DFT results

Compound; Space group; Case; Theory; Result; measured
vanadium palladium sulfide VPdS₂; P-6m2, #187; neutral S-on-Pd antisite, 36-atom supercell; TASK; electronic density of states near the Fermi level (within about 0.4 eV) 0.551 states/eV per atom; -
hafnium titanium carbide HfTi₂C₃; I4/mmm, #139; neutral C vacancy (next to 4 Hf and 2 Ti), 30-atom supercell; r²SCAN+D3(BJ)+SOC; electronic density of states near the Fermi level (within about 0.4 eV) 0.167 states/eV per atom; -
Hf₂Se₃Te; C2/m, #12; Bi dopant on a Te site, 1 out of 4; LDA; electronic density of states near the Fermi level (within about 0.4 eV) 0.257 states/eV per atom; -
Pd₈Te₇Cl; Pmm2, #25; pair in the middle configuration; r²SCAN; electronic density of states near the Fermi level (within about 0.4 eV) 0.532 states/eV per atom; -
intermetallic HfGaAl₂; Fmmm, #69; -; BEEF-vdW; electronic density of states near the Fermi level (within about 0.4 eV) 0.313 states/eV per atom; -
neptunium phosphide NpP; Pm-3m, #221; -; LDA (VWN); "electronic density of states near the Fermi level (within about 0.4 eV) 2.435 states/eV per atom; spin polarization near E_F 83.18 %; largest atomic spin magnetic moment 3.397 μB"; NpP (Fm-3m): ordered moment = 2.2 μB (for Np)
intermetallic Mg₃Sc₁₂Zr; P4/mmm, #123; La dopant on a Sc site (site 2 of 5), 1 out of 24; r²SCAN; electronic density of states near the Fermi level (within about 0.4 eV) 1.439 states/eV per atom; -
intermetallic La₂Zn₃Al₆; P31m, #157; Zr dopant on a La site, 1 out of 6; HSE06; electronic density of states near the Fermi level (within about 0.4 eV) 0.217 states/eV per atom; -
intermetallic Ti₂Ni₂Al; P4/mbm, #127; -; PBEsol; electronic density of states near the Fermi level (within about 0.4 eV) 0.682 states/eV per atom; -
strontium gold phosphide SrAuP; Pmmm, #47; Te dopant on a P site, 12.5% Te-doped; PBEsol; electronic density of states near the Fermi level (within about 0.4 eV) 0.241 states/eV per atom; -
Hf5C4N; C2/m; Zr substituting for Hf (site 1 of 3), 1 in 15; optB88-vdW; electronic density of states near the Fermi level (within about 0.4 eV) 0.159 states/eV per atom; -
calcium silicide CaSi₃; I4/mmm, #139; -; vdW-DF3-opt1; electronic density of states near the Fermi level (within about 0.4 eV) 0.345 states/eV per atom; -